DFT results

- Zr3SnO8 [P-43m, #215]: MACE-MPA-0 (machine-learned potential) atomic volume 11.7 Å³/atom
- LaZnAl [C2/m, #12]: MACE-MPA-0 (machine-learned potential) atomic volume 23.5 Å³/atom
- Gd2Pd2In [P4/mbm, #127]: PBEsol atomic volume 21.7 Å³/atom
- FeSi-type osmium monosilicide: r2SCAN atomic volume 13.5 Å³/atom [expt.: volume 13.22 Å³/atom (diffraction)]
- In2PbF4 [I4/mmm, #139]: r²SCAN+rVV10 atomic volume 18.4 Å³/atom
- ordered Mg0.5Zn0.5O [P4/nmm, #129]: PBEsol atomic volume 9.5 Å³/atom
- potassium manganese chloride [P4/mbm, #127]: PET-OMat-S (machine-learned potential) (remark: not the ground state) atomic volume 25.4 Å³/atom
- Cu10AlZn3Ga2 [Amm2, #38]: PET-OMAD-S (machine-learned potential) atomic volume 12.2 Å³/atom
- Co7Cu [Imm2, #44]: r2SCAN atomic volume 10.8 Å³/atom
- Zn2YIn3Ge2N8 [C2]: PBEsol atomic volume 13.6 Å³/atom
- chalcopyrite ZnSiSb2: r²SCAN+D4 atomic volume 27.1 Å³/atom
- Co4Fe4PdPt3Ni4 [C2/m, #12]: PBEsol atomic volume 12.0 Å³/atom
- Y3BiTe2 [C2/m, #12]: HISS atomic volume 29.7 Å³/atom
- Ti3Fe [Pm-3n, #223]: PBEsol atomic volume 14.3 Å³/atom
- pyrite sodium superoxide: r2SCAN atomic volume 13.0 Å³/atom [expt.: NaO2 (Pnnm): volume 13.53 Å³/atom (diffraction)]
- MoW6Al [C2/m, #12]: r²SCAN+SOC atomic volume 15.7 Å³/atom
- Ba3SrCa2Pd3Ag3 [C2, #5]: r2SCAN atomic volume 29.8 Å³/atom
- Ba2UMnS2O4 [I4/mmm, #139]: PBEsol atomic volume 18.5 Å³/atom
- Mo6MnFeAl4C4 [Cm, #8]: PET-OMat-S (machine-learned potential) atomic volume 12.7 Å³/atom
- Hf [Im-3m]: WC atomic volume 21.5 Å³/atom [expt.: Hf (P63/mmc): volume 22.35 Å³/atom (diffraction)]
- WTiC2 [P31m, #157]: r²SCAN+SOC atomic volume 11.2 Å³/atom
- Pt2Au3 [R-3m, #166]: r2SCAN atomic volume 16.5 Å³/atom
- gallium(II) sulfide [Amm2, #38]: rev-vdW-DF2 atomic volume 21.7 Å³/atom [expt.: GaS (P63/mmc): volume 21.57 Å³/atom (diffraction)]
- ScPt2In [Fm-3m, #225]: PBEsol atomic volume 17.2 Å³/atom
- Ti4Mo5 [Fmmm]: PBEsol atomic volume 15.5 Å³/atom
- SmVO4 [I41/a]: PET-OMat-S (machine-learned potential) atomic volume 12.8 Å³/atom [expt.: SmVO4 (I41/amd): volume 13.89 Å³/atom (diffraction)]
- La2Y3Bi4Sb [Imm2, #44]: r2SCAN atomic volume 33.4 Å³/atom
- gallium(III) nitride [P-6m2, #187]: rev-vdW-DF2 atomic volume 13.6 Å³/atom [expt.: GaN (P63mc): volume 11.52 Å³/atom (diffraction)]
- RuW3Ni2Cu2Al8 [Fmmm, #69]: r2SCAN atomic volume 13.6 Å³/atom
- Al3InGa2Te6 [Cm, #8]: PBEsol atomic volume 25.3 Å³/atom
- Cu4SnSiTe6 [Cm]: MACE-MPA-0 (machine-learned potential) atomic volume 28.1 Å³/atom
- La3Cu4Al4 [I-43m, #217]: PBEsol atomic volume 19.9 Å³/atom